| Compound | Space group | Functional | Cell volume per atom [Å³ per atom] | measured |
|---|---|---|---|---|
| TiNbCu2Sn4 | P4mm | r²SCAN | 18.6 | - |
| BaMgCo2F8 | P-1, #2 | r²SCAN+U | 14.1 | - |
| aluminum monoxycarbide | I-42d, #122 | r²SCAN | 11.2 | - |
| TiNbGeC | P-6m2, #187 | r²SCAN | 13.8 | - |
| RbOsO3 | P63/mmc | r²SCAN | 16.7 | - |
| Ag3Au | Pmmn, #59 | r²SCAN | 17.4 | - |
| CaCu3Cr4O12 | Im-3 | r²SCAN+U | 9.5 | - |
| potassium lead copper nitrite | Fmmm, #69 | r²SCAN+U | 13.7 | K2PbCu(NO2)6 (Fm-3): volume = 13.81 Å³/atom (diffraction) |
| TiMnNi2Ir2Al2 | P-4m2 | r²SCAN | 13.3 | - |
| V2Ru3Si | Cmmm, #65 | r²SCAN | 13.0 | - |
| C5H5Br2N | Pca21 | r²SCAN+rVV10 | 12.9 | volume = 13.58 Å³/atom (297 K, diffraction) |
| ScHf2InC | P4/mmm, #123 | r²SCAN | 18.3 | - |
| Zr2Ru | P4/mmm | r²SCAN | 19.1 | - |
| GdPoI | Pmmn, #59 | r²SCAN+rVV10 | 40.1 | - |
| CaScMg2Pd4 | R-3m, #166 | r²SCAN | 17.9 | - |
| Rb3DyBi2S6 | C2/m | r²SCAN+rVV10 | 27.9 | - |
| TbTmO2(OH)2 | Pm, #6 | r²SCAN | 10.8 | - |
| CsVSeS2 | P-1, #2 | r²SCAN+rVV10 | 27.8 | - |
| Sr3Fe2TiO9 | P4/mmm | r²SCAN+U | 11.6 | - |
| KCa2AcTe4 | P2/m, #10 | r²SCAN+rVV10 | 35.5 | - |
| Ca2Al(OH)6I·2H2O | P1, #1 | r²SCAN+rVV10 | 11.3 | - |
| Sr4Zn3Ge | Pmm2, #25 | r²SCAN | 30.9 | - |
| C17H19ClO | P-1 | r²SCAN+rVV10 | 9.0 | - |
| CaMgCuAl | C2/m, #12 | r²SCAN | 21.2 | - |
| KTaSBr4 | C2, #5 | r²SCAN+rVV10 | 29.7 | - |
| K3FeV2O8 | P-3m1, #164 | r²SCAN+U | 14.6 | - |
| ScAg3 | Pm-3n, #223 | r²SCAN | 18.2 | - |
| Sr3CaMn3TiO12 | Pma2, #28 | r²SCAN+U | 11.1 | - |
| Zr6FeSb2 | P-62m | r²SCAN | 21.5 | - |
| La4NiCu3 | Pm | r²SCAN | 24.1 | - |
| Zr4PdZn | I422 | r²SCAN | 20.1 | - |
| epsilon carbide (Fe3C) | - | r²SCAN | 10.2 | Fe3C (Pnma): volume = 9.66 Å³/atom (20 K, diffraction) |